wurtzite BeSe [P63mc]; r2SCAN meta-GGA; calculated lowest direct band-gap energy E_dir 4.580 eV; vs expt.: BeSe (zincblende, F-43m): smallest direct gap = 5.5 eV (direct gap at zone centre)
Al3AsSb2 [P3m1]; HSEsol; calculated lowest direct band-gap energy E_dir 0.905 eV
cubic TiCaO3 [Pm-3m]; PBE0; calculated lowest direct band-gap energy E_dir 4.656 eV; vs expt.: TiCaO3 (orthorhombic perovskite, Pnma): smallest direct gap = 3.5 eV (Gamma-Gamma, approximate)
Al2PAs [R3m]; DFT (PBE); calculated lowest direct band-gap energy E_dir 2.106 eV
SnSiC2 [P63mc], on the lattice of PbSiC2; B3LYP; calculated lowest direct band-gap energy E_dir 3.307 eV
MoW3S4Se4 [Cm], -0.8% biaxial strain in the (100) plane; PW91; calculated lowest direct band-gap energy E_dir 1.279 eV
MoO3, sheet; DFT-LDA; calculated lowest direct band-gap energy E_dir 2.724 eV
BN [P-6m2]; LDA (VWN); calculated lowest direct band-gap energy E_dir 4.269 eV; vs expt.: BN (hexagonal (h-BN), P63/mmc): smallest direct gap = 6.45 eV (film, doped, 300 K, photocurrent excitation spectroscopy)
FePSe3 [R-3]; r²SCAN+rVV10; calculated lowest direct band-gap energy E_dir 0.641 eV; vs expt.: optical gap = 1.3 eV (rhombohedral)
SnTi2ZrS8 [P2]; HSEsol (remark: doubtful: the step to a band edge, which was taken from another method's bands, may not hold here); calculated lowest direct band-gap energy E_dir 0.807 eV
SnGeSe2 [Pmn21]; DFT-LDA; calculated lowest direct band-gap energy E_dir 0.786 eV
LaLuAl2O6 [Pmma], -3.6% biaxial strain in the (010) plane; PBE0@PBE; calculated lowest direct band-gap energy E_dir 6.681 eV
GaIn2Se2S, sheet; HSE06@PBE; calculated lowest direct band-gap energy E_dir 2.459 eV
tetragonal SrC2; B3PW91; calculated lowest direct band-gap energy E_dir 4.165 eV
thortveitite-type In2Si2O7; HSE06@PBE; calculated lowest direct band-gap energy E_dir 4.956 eV
Sn2ZnHgO6 [R3], -1.2% biaxial strain in the (0001) plane; HSE06@PBE; calculated lowest direct band-gap energy E_dir 2.135 eV